Compound  Space group  System  Functional  Average volume per atom [Å3/atom]  lab value
alpha-titanium  -  -  spline MEAM (force field)  17.4  volume 17.66 Å³/atom (diffraction)
BaAgAs  P63/mmc, hexagonal  -1.5% biaxial strain in the (10-10) plane  DFT-PBEsol  26.4  unstrained BaAgAs (P63/mmc): volume 27.32 Å³/atom (diffraction)
InAl2AsBi2  Cm, monoclinic  -  PET-OMAD-S (machine-learned potential)  30.3  -
ordered Sn0.125Ge0.875  Cm, monoclinic  at 1 GPa  DFT-PBE  25.0  -
full-Heusler CrCo2Al  -  +0.5% biaxial strain in the (111) plane  DFT-PBEsol  11.3  -
zinc-blende CdS  F-43m  at 2 GPa  DFT-PBEsol  24.1  CdS (F-43m) at ambient pressure: volume 24.81 Å³/atom (diffraction)
Ni2NF  P-4m2, tetragonal  -  DFT-PBEsol  10.0  -
La2FeAlO6  R-3  +1% biaxial strain in the (0001) plane  DFT-PBEsol  10.9  -
InBN2  P-6m2  -  rev-vdW-DF2  12.0  -
VNbMo2  P2/m, monoclinic  -  revPBE  16.0  -
SnGe2Se2Te  P3m1, trigonal  +1.5% uniaxial strain along [11-20]  CHGNet 0.3.0 (machine-learned potential)  26.5  -
ordered GaP0.5As0.5  Cm, monoclinic  -1% biaxial strain in the (100) plane  GFN1-xTB (tight binding)  22.9  -
SnGe  P2/c  -  PET-OMAD-S (machine-learned potential)  22.6  -
Ga2AlPAs2  I-4m2, tetragonal  -1.2% biaxial strain in the (100) plane  PET-OMAD-S (machine-learned potential)  21.5  -
Zr3GeO8  I-42m, tetragonal  -2% uniaxial strain along [110]  PET-MAD-S 1.6 (machine-learned potential)  10.9  unstrained Zr3GeO8 (I-42m): volume 10.91 Å³/atom (diffraction)
In2AlN2As  P3m1, trigonal  -  PBEsol+D3(BJ)  16.4  -